Computed values

formula, symmetry, system, functional, remark, result, measured
TaP, P-6m2, biaxially strained by +2.4% in the (0001) plane, GGA-PBEsol, -, volume 16.0 Å³/atom, -
PtNi4Zn5, C2/m, -1.5% uniaxial strain along [100], GGA-PBEsol, -, calculated energy band gap 0.00 eV, -
Nb2VTaO10, Cm, -, vdW-DF-cx, "doubtful: the cells may differ in a second way, such as a distortion that only some of them made, so their differences needn't come from the stated change", direction-averaged hole mass m_h (harmonic mean) 2.494 m_e, -
OsHf, Pm-3m, biaxially strained by -1% in the (111) plane, GGA-PBE, -, D(E) averaged from about 0.2 eV below to about 0.2 eV above E_F 0.143 states/eV per atom; elastic strain energy 4.260 meV per atom; mean in-plane stress (negative in compression) -3.986 GPa, -
Zr2HfO6, P-3m1, -, r²SCAN, -, formation enthalpy -3.78 eV per atom, -
AuAgSe, Fddd, -, GGA-PBEsol, -, D(E) averaged from about 0.4 eV below to about 0.4 eV above E_F 0.060 states/eV per atom, -
YCoO3, R3c, -, revPBE, -, "calculated direct gap E_g,dir 0.320 eV", -
In2GeSiO7, Cm, -1.5% strain applied along the [100] axis, SevenNet-l3i5+D3(BJ) (machine-learned potential), -, elastic strain energy 0.907 meV per atom; axial stress under uniaxial loading (tensile positive) -1.468 GPa, -
NiPtFeMn, Cmmm, under 3 GPa pressure, PET-OMat-S (machine-learned potential), -, volume 12.0 Å³/atom, -
Mn2Co4GaSn, R-3m, -, GGA-PBEsol, -, ρ 9.226 g cm⁻³; average nearest-neighbor distance ⟨d_NN⟩ 2.426 Å; a-axis length 4.076 Å; c 20.04 Å; average Sn-site bond length (8 nearest neighbors) 2.532 Å, -
InAuSe2, I4/mcm, -, SCAN, doubtful: it includes the strain energy of another functional's geometry, formation enthalpy 0.02 eV per atom, -
PbZrO3, Amm2, "-3% biaxial strain in the (001) plane, other dimensions held", vdW-DF, -, electron band mass 0.35 m_e, -
Fe4N, Pm-3m, +0.5% strain applied along the [001] axis, GGA-PBEsol, -, D(E) averaged from about 0.2 eV below to about 0.2 eV above E_F 1.221 states/eV per atom; spin polarisation in the vicinity of the Fermi level -35.77 %; maximum site-projected spin moment 2.945 Bohr magnetons; elastic strain energy 0.256 meV per atom; axial stress under uniaxial loading (tensile positive) 1.192 GPa, "unstrained Fe4N (fcc, Pm-3m): ordered moment = 2.98 μB (for Fe, 300 K, one of two Fe sublattices)"
Rb2Mn3ZrF12, R-3m, -, r²SCAN, -, maximum site-projected spin moment 4.610 Bohr magnetons, -
Bi, Im-3m, -, PBE+D3(BJ), -, volume 30.0 Å³/atom, Bi (R-3m): volume = 35.38 Å³/atom (diffraction)
ZnPb3S4, R-3m, -, PBE+D3(BJ), -, stiffness matrix element C11 71.12 GPa; stiffness matrix element C12 69.56 GPa; stiffness matrix element C13 49.85 GPa; stiffness matrix element C33 99.12 GPa; stiffness matrix element C44 32.51 GPa, -
Mn2YSi2, I4/mmm, -, PET-OMat-S (machine-learned potential), -, volume 15.6 Å³/atom, -
Au4EuAs4P2, C2/c, -, PBE+U, -, formation enthalpy -0.19 eV per atom, -
LaOI, P4/nmm, -, HSE06@PBE, -, "calculated direct gap E_g,dir 5.129 eV", "band gap = 4.82 eV (powder, diffuse reflectance)"
Cd4ZrCaSb4, P2/m, -, GGA-PBEsol, -, formation enthalpy -0.22 eV per atom, -
WTa2CN2, Pm, -, GGA-PBE, doubtful, D(E) averaged from about 0.2 eV below to about 0.2 eV above E_F 0.141 states/eV per atom, -
BiCsO3, Pm-3m, -, GGA-PBEsol, without LO-TO splitting, maximum zone-center phonon frequency (no LO-TO splitting) 391 1/cm, -
Ti5Hf2N7, Immm, "-3.6% equibiaxial strain in (001), other strain components zero", GFN1-xTB (tight binding), -, elastic strain energy 41.68 meV per atom; mean in-plane stress (negative in compression) -23.20 GPa, -
AlGa2N3, P3m1, +0.8% strain applied along the [0001] axis, GGA-PBEsol, -, calculated energy band gap 2.24 eV, "AlGa2N3 (alloy, P63mc): band gap = 4.09 eV (film, photoluminescence peak)"